* trigonal Mo4WZrN6 in P3m1: PET-MAD-S 1.6 (machine-learned potential) lowest optical phonon at the zone centre (negative if imaginary) 78.81 cm⁻¹
* trigonal In4TeSeS2 in P3m1, P3m1 order with 12% unlike pairs: DFT (LDA) (remark: doubtful: the gap is so narrow that the bands may be crossed or inverted) calculated band gap 0.02 eV
* tetragonal Zr2LaKO6 in P4/mmm: MACE-MPA-0 (machine-learned potential) elastic constant C44 61.68 GPa, Poisson's ratio (Hill average) 0.292, longitudinal speed of sound in a polycrystal 7.196 km/s, transverse speed of sound in a polycrystal 3.902 km/s, elastic Debye temperature 531.1 K
* Al3AsSb2 in Cc: SCAN (remark: doubtful: it includes the strain energy of another functional's geometry) energy relative to the Imm2 order -2.510 meV/atom
* cubic germanium telluride: DFT (LDA) calculated smallest direct gap 0.427 eV
* orthorhombic GeS in Pnma: DFT (LDA) mean electron effective mass 0.25 m_e
* orthorhombic Ni4Pt2FeCo in Pmmm: DFT (LDA) longest distance from Co to its first shell of neighbours 2.534 Å
* Hf3Si3N8 in R3: rev-vdW-DF2 mean electron effective mass 0.90 m_e
* K2NiF4-type barium orthostannate, -1.5% biaxial strain in the (001) plane: rigid-ion Morse (force field) lowest optical phonon at the zone centre (negative if imaginary) 88.38 cm⁻¹
* hexagonal magnesium selenide in P63mc: DFT (LDA) calculated band gap 2.58 eV; vs observed: MgSe (zinc blende, F-43m): band gap 4.05 eV (300 K)
* rocksalt germanium selenide in Fm-3m: r²SCAN+SOC volume 22.2 Å³/atom; vs observed: GeSe (Pnma): volume 22.57 Å³/atom (diffraction)
* kyawthuite (BiSbO4) in C2/c: DFT-PBEsol (remark: without LO-TO splitting) highest zone-center phonon frequency 745 cm-1; vs observed: highest zone-centre phonon 783 cm⁻¹ (powder, Raman)
* trigonal TaSiCSn in P3m1: rev-vdW-DF2 formation energy 0.71 eV/atom
* ScAg2Mg in Fm-3m: revTPSS density of states within about 0.2 eV of the Fermi level 0.668 states/eV per atom, mean Fermi velocity 5.245 10⁵ m/s
* rhombohedral ScCuF4 in R-3m: DFT-PBE volume 12.3 Å³/atom
* WMoS3Se, sheet, -1.6% uniaxial strain in its plane, at right angles to a shortest lattice vector: DFT-r2SCAN transverse strain in the plane 0.399 %
* HfTiNbN3 in P3m1, -2.4% biaxial strain in the (0001) plane: optB88-vdW volume 10.4 Å³/atom
* WZ aluminum arsenide: DFT-r2SCAN (remark: without LO-TO splitting) highest zone-center phonon frequency 367 cm-1; vs observed: AlAs (zinc blende, F-43m): highest zone-centre phonon 363 cm⁻¹ (Raman)
* monoclinic lithium iron(III) pyrophosphate in P21, -1% uniaxial strain along [001]: DFT-PBE (remark: not the ground state) longest distance from P to its first shell of neighbours 1.624 Å, mean transverse strain 0.366 %
* PtNi4CuAl6 in Pm: AM05 (remark: doubtful: it includes the strain energy of another functional's geometry) formation energy -0.64 eV/atom
* trigonal SiGe in P-3m1: DFT-r2SCAN (remark: doubtful: it includes the strain energy of another functional's geometry) formation energy 0.03 eV/atom
* KLaSn2O6 in Pmm2: DFT-HSE06 calculated band gap 2.69 eV
* monoclinic Ni3Pt2Fe5 in P2/m, at 8 GPa: DFT-PBEsol volume 11.5 Å³/atom
* cubic LaIn in Pm-3m, on the lattice of ThLa: PET-OMat-S (machine-learned potential) bulk modulus 31 GPa
* trigonal AgCo2 in P-3m1: PET-OMat-S (machine-learned potential) formation energy 0.29 eV/atom
* cubic niobium carbide: PET-MAD-S 1.6 (machine-learned potential) bulk modulus 213 GPa; vs observed: bulk modulus 311 GPa (NaCl type)
* orthorhombic SnTiHf2O8 in Immm, +1.5% uniaxial strain along [010]: DFT-PBEsol volume 12.0 Å³/atom
* stishovite (SiO2) in P42/mnm, +2.4% uniaxial strain along [110], other dimensions held: HSE06@PBE calculated smallest direct gap 6.822 eV; vs observed: unstrained SiO2 (P42/mnm): optical gap 8.75 eV (single crystal, 290 K, optical absorption threshold)
* rhombohedral CrTiC in R3m: DFT-PBE density of states within about 0.2 eV of the Fermi level 0.855 states/eV per atom, mean Fermi velocity 2.288 10⁵ m/s, elastic constant C11 318.9 GPa, elastic constant C12 92.20 GPa, elastic constant C13 138.0 GPa, elastic constant C33 263.7 GPa
* monoclinic Ge2SnN4 in Cc: PET-OMat-S (machine-learned potential) shear modulus (Hill average) 72.78 GPa, Young's modulus (Hill average) 187.2 GPa, Poisson's ratio (Hill average) 0.286, Vickers hardness (empirical estimate) 10.99 GPa, longitudinal speed of sound in a polycrystal 6.428 km/s, transverse speed of sound in a polycrystal 3.520 km/s
* cubic potassium hexachlorostannate in Fm-3m, at 1 GPa: DFT-PBE volume 28.0 Å³/atom; vs observed: K2SnCl6 (Fm-3m) at ambient pressure: volume 27.64 Å³/atom (diffraction)
* Li2TaNbO6 in R3, +0.75% biaxial strain in the (0001) plane: DFT-PBE lattice constant a 5.289 Å, lattice constant c 14.42 Å, density 5.470 g/cm³, mean distance to the nearest neighbour 1.967 Å, shortest distance from Li to its first shell of neighbours 2.160 Å, longest distance from Li to its first shell of neighbours 2.347 Å